How well do first-principles methods describe Ruddlesden–Popper Gd2Ti2O5S2?

Lattice constant a: expt.: 3.802 Å (powder X-ray diffraction refinement) | calculated: PBE+U 3.824 Å
Lattice constant c: expt.: 22.908 Å (powder X-ray diffraction refinement) | calculated: PBE+U 23.17 Å
Band gap: expt.: 1.88 eV (powder, diffuse reflectance edge) | calculated: HSE06 1.98 eV; r2SCAN 1.16 eV